Experimentally, CdCl2 (R-3m) has a volume of 24.94 Å³/atom (diffraction). With PBE+D3(BJ), we obtain for CdCl₂ (cadmium chloride) in R3̄m, no. 166 a V/N of 25 Å^3/atom.
With r²SCAN, we obtain for Ge3C in P2/m a V/N of 18 Å^3/atom.
With LDA, we obtain for In4GaBAs6 in Cm a V/N of 24 Å^3/atom.
With GGA-PBEsol, we obtain for ScBN₂ in Cm, no. 8 ((100) in-plane biaxial strain of +1.6%) a V/N of 10 Å^3/atom.